How well do first-principles methods describe 2H-MoSe2?

Electronic dielectric constant. Calculations give 14.1 with LDA, 11 with PBE, 12.89 with r2SCAN, 12.9 with r²SCAN, on the r²SCAN+rVV10 structure, 12.46 with HSE06, on the structure from r²SCAN+rVV10, 13 with r²SCAN+D3, 12.44 with HSE06, on the structure from r²SCAN+D4, 10.5 with PBE0, 15.1 with revPBE+D3, 12.8 with r²SCAN+rVV10 shifted to the HSE06 gap, 13.4 with PBEsol, 14.1 with PBE+U, 13.3 with HSE06+D3 and 12.5 with HSE06. Measurements give 17.1 (2H, in the basal plane, infrared reflectivity).

C66. Calculations give 71.2 GPa with vdW-DF-cx, 67.2 GPa with PBE0, 47.8 GPa with vdW-DF2, 62.6 GPa with optB88-vdW, 68.5 GPa with vdW-DF3-opt2, 59.5 GPa with rVV10, 78.1 GPa with revPBE+D3, 75.5 GPa with LDA, 66.8 GPa with OFR2, 64.8 GPa with r2SCAN, 70.9 GPa with PBEsol, 55.7 GPa with PBE, 58.3 GPa with BEEF-vdW and 72.5 GPa with r²SCAN0. In the lab it is 71 GPa (single crystal, micro-Brillouin light scattering).

Lattice constant c. Calculations give 13.64 Å with r2SCAN, 13.12 Å with PBEsol, 12.73 Å with PBE+D3, 13.65 Å with r²SCANh, 14.6 Å with HSE06, 12.4 Å with revPBE+D3, 13.12 Å with r²SCAN+D4, 13.28 Å with OFR2, 15.13 Å with PBE, 13.05 Å with optB86b-vdW, 14.58 Å with PBE0, 12.97 Å with vdW-DF3-opt2, 13.15 Å with rVV10 and 12.74 Å with LDA. Experiment gives 12.9 Å (hexagonal, 298 K), 12.93 Å (2H), 12.929 Å (drysdallite) and 12.92 Å (2H).

Static dielectric constant. Calculations give 11.9 with r²SCANh, 14.6 with LDA, 10.9 with HSE06, 13.2 with r²SCAN+D4, 13.1 with r2SCAN, 13.3 with r²SCAN+D3, 14.8 with PBE+D3, 10.8 with PBE0, 14.7 with PBE+U, 11.3 with PBE, 13.8 with PBEsol, 11.6 with r²SCAN0, 13.2 with r²SCAN+rVV10 and 13.7 with HSE06+D3. In the lab it is 20 (in the basal plane) and 17.8 (2H, in the basal plane, infrared reflectivity).

Band gap. Calculations give 1.19 eV with r2SCAN, 1.42 eV with QSGW, on the r²SCAN+rVV10 structure, 2.56 eV with PBE0, 1.41 eV with PBE, 0.84 eV with optB88-vdW, 0.88 eV with PBEsol, 1.06 eV with HLE17, on the r²SCAN+rVV10 structure, 1.39 eV with HSE06, on the r²SCAN+rVV10 structure, 1.30 eV with G0W0 with spin-orbit coupling, 0.99 eV with r²SCAN with spin-orbit coupling, on the r²SCAN+rVV10 structure, 0.72 eV with LDA, 1.18 eV with BEEF-vdW, 1.28 eV with GW (G0W0 from r²SCAN) and 1.43 eV with HSE06. Experiment gives 1.1 eV (layer-type).

Lattice constant a. Calculations give 3.252 Å with revPBE+D3, 3.281 Å with HSE06, 3.321 Å with PBE, 3.331 Å with r²SCAN-L, 3.28 Å with PBE0, 3.361 Å with rVV10, 3.332 Å with optB88-vdW, 3.269 Å with PBEsol, 3.305 Å with r²SCANh, 3.278 Å with PBE+D3(BJ), 3.248 Å with LDA, 3.303 Å with rev-vdW-DF2, 3.32 Å with r2SCAN and 3.276 Å with revTPSS. In the lab it is 3.29 Å (hexagonal), 3.289 Å (2H hexagonal, single crystal, single-crystal XRD) and 3.288 Å (2H hexagonal, powder, 300 K, X-ray pair distribution function refinement).